At the r2SCAN level, Y₃Mg₃PdPtCu [P-6] shows a minimum Mg–Cu interatomic distance of 2.68 Å, a minimum Mg–Pt interatomic distance of 2.89 Å, a minimum Mg–Pd interatomic distance of 2.90 Å and a minimum Y–Pt interatomic distance of 2.97 Å.
As measured, Li7Pb2 (hexagonal, P321) has a density of 4.53 g/cm³ (helium displacement densitometer). According to r2SCAN, Li₇Pb₂ [P-3m1] has an elastic shear modulus of 20.5 GPa, a Young's modulus (Y) of 48.7 GPa, a Poisson's ratio ν of 0.19, a crystal density of 4.63 g/cm³, a modulus of hydrostatic compression of 25.9 GPa and a universal anisotropy index A^U of 1.5.
At the r²SCAN+rVV10 level, C₁₈H₁₆BrNO₄ [P2₁] shows a calculated Eg^dir of 3.72 eV.
At the r2SCAN level, Hf₂FeAg [P4/mmm] shows a Hf 5d contribution to N(EF) in states per eV per Hf atom of 0.81, a Fe 3d contribution to N(EF) in states per eV per Fe atom of 0.48 and an Ag 4d contribution to N(EF) in states per eV per Ag atom of 0.089.
According to r2SCAN, Mg₃Ru₃Ge₂Si [P-62m] has a main component Vzz of the EFG tensor at Mg of -1.06 ×10²¹ V/m², an asymmetry parameter of the electric field gradient at Mg of 0.26, a magnitude of the Mg quadrupole coupling constant of 5.11 MHz, a highest Mg NQR frequency of 1.51 MHz, a main component Vzz of the EFG tensor at Ru of 5.19 ×10²¹ V/m² and an asymmetry parameter of the electric field gradient at Ru of 0.07.
At the r2SCAN level, V₂CrIr₅ [Pbam] shows an average Bader charge of V of 1.34 e, an average Bader charge of Cr of 0.94 e and an average Bader charge of Ir of -0.72 e.
According to r2SCAN, Sc₆Ag₅ [Immm] has a product of resistivity and electron mean free path along the least favourable axis of 35.6 ×10⁻¹⁶ Ω m².
According to r2SCAN, AgAu₆Al₂ [C2/m] has an avg. Im ε_inter for λ from 800 to 2500 nm of 55.
As measured, C6H4BO2Cl (C2/c) has a volume of 11.58 Å³/atom (120 K, diffraction). At the r²SCAN+rVV10 level, C6H4BO2Cl [C2/c] shows an atomic volume of 10.9 Å3/atom.
According to r2SCAN, TiWP₂ [Imm2] has a main component Vzz of the EFG tensor at Ti of 2.10 ×10²¹ V/m², an asymmetry parameter of the electric field gradient at Ti of 0.63, a magnitude of the Ti quadrupole coupling constant of 12.5 MHz, a highest Ti NQR frequency of 2.57 MHz, a main component Vzz of the EFG tensor at W of -9.91 ×10²¹ V/m² and an asymmetry parameter of the electric field gradient at W of 0.55.
According to r2SCAN, La2PtAu [P21/m] has a formation energy of -1.09 eV atom⁻¹.
At the r2SCAN level, Cu₉Ga₂Ge [P4/mmm] shows a nearest-neighbour spacing d(Cu–Cu) of 2.58 Å, a minimum Cu–Ga interatomic distance of 2.58 Å and a minimum Cu–Ge interatomic distance of 2.59 Å.
According to r2SCAN, Sc₂Rh₂In₃ [C2/m] has a reflectivity (450 nm) of 48 %, a reflectivity (550 nm) of 47 %, a reflectivity (633 nm) of 46 % and a reflectivity (650 nm) of 47 %.
At the r2SCAN level, La₄AgGa₃ [P4/mmm] shows a number of electrons in occupied 4s states per Ga atom of 1.2, a mean energy of the filled gallium 4s states measured from the Fermi level of -5.85 eV, a number of electrons in occupied 4p states per Ga atom of 2.0 and a mean energy of the filled gallium 4p states measured from the Fermi level of -1.33 eV.
According to r²SCAN+rVV10, SrThBr₆ [Pmma] has a magnitude of the Th quadrupole coupling constant of 1148 MHz and a highest Th NQR frequency of 323 MHz.
According to r2SCAN, K₅NaF₆ [C2/m] has an E(VB) − E(VB−1) of 0.00 eV.
At the HSE06 level, BaSrB₂O₅ [P2₁/c] shows a calculated Eg^dir of 6.04 eV and a calculated SOC-corrected band gap of 6.04 eV.
According to r²SCAN+rVV10 shifted to the HSE06 gap, SrSe₂ [Pnma] has a calculated absorption onset energy minus bandgap of 0.22 eV, a photon energy hν at the 10 per micron onset of direct absorption of 1.38 eV and a maximum theoretical PV efficiency for a 0.5-micrometer-thick absorber (direct absorption only) of 24.6 %.
According to r2SCAN, PdPtAgSn [F-43m] has a stiffness coefficient c11 of 161 GPa, a stiffness coefficient c12 of 158 GPa and a stiffness coefficient c44 of 63.0 GPa.
According to r²SCAN+rVV10, C₁₂H₁₆BrNO₃ [P-1] has an electron DOS effective mass of 5.6 m_0, an effective conduction band density of states (300 K) of 3.3e+20 per cm³, an energy separation to the next conduction band of 0.17 eV, a valence-band density-of-states effective mass of 24 m_0, a 300 K effective density of valence-band states NV of 2.9e+21 per cm³ and an E(VB) − E(VB−1) of 0.01 eV.
At the r2SCAN level, Pa3UN7 [Cmcm] shows an atomic volume of 14.2 Å3/atom.
According to r2SCAN, BaAg₂GeAs [I4mm] has an elastic shear modulus of 32.7 GPa, a Young's modulus (Y) of 83.3 GPa, a Poisson's ratio ν of 0.27, a crystal density of 7.15 g/cm³, a modulus of hydrostatic compression of 61.0 GPa and a universal anisotropy index A^U of 0.19.
At the r²SCAN+U level, MnAmTeO₆ [C2/c] shows an electron m* (∥ b) of 4.8 m_0, an effective electron mass at 10° to the ab-plane normal of 6.2 m_0 and a conduction-band effective mass at 10° from the a axis of 10 m_0.
At the r²SCAN+rVV10 level, CsTlGeSeS₂ [C2/m] shows an atomic volume of 30.9 Å3/atom.
At the r2SCAN level, Zr₂(AsO₄)₂(SO₄) [Cc] shows a minimum S–O interatomic distance of 1.47 Å, a minimum As–O interatomic distance of 1.67 Å and a minimum Zr–O interatomic distance of 2.01 Å.
According to r2SCAN, NaLiTeS₃ [P2₁/m] has a m*h,b of 0.56 m_0, an effective hole mass 2° away from the [101] direction of 1.5 m_0 and an effective hole mass 17° away from the [10−1] direction of 10 m_0.
At the r2SCAN level, FePd₉Bi₂ [P4/mmm] shows an atomic volume of 16.3 Å3/atom.
At the r2SCAN level, CoNiPd14 [Amm2] shows a number of electrons in occupied 3d states per Co atom of 7.5, a mean energy of the filled cobalt 3d states measured from the Fermi level of -2.90 eV, a number of electrons in occupied 3d states per Ni atom of 8.6, a mean energy of the filled nickel 3d states measured from the Fermi level of -2.37 eV, a number of electrons in occupied 4d states per Pd atom of 9.3 and a mean energy of the filled palladium 4d states measured from the Fermi level of -2.66 eV.
According to r2SCAN, FeCu₅Al₂ [P4/mmm] has a reflectivity (450 nm) of 50 %, a reflectivity (550 nm) of 61 %, a reflectivity (633 nm) of 68 % and a reflectivity (650 nm) of 70 %.
According to r2SCAN, TaIr₃In₂ [P4/mmm] has a formation energy of -0.35 eV atom⁻¹.
At the r²SCAN+U level, Cs₂PuBr₅Cl [Cm] shows an average Bader charge of Cs of 0.88 e, an average Bader charge of Pu of 2.12 e, an average Bader charge of Br of -0.64 e and an average Bader charge of Cl of -0.68 e.
At the r²SCAN+rVV10 level, Nb₅Te₈ [C2/m] shows a density of states at the Fermi energy of 0.34 per eV per atom.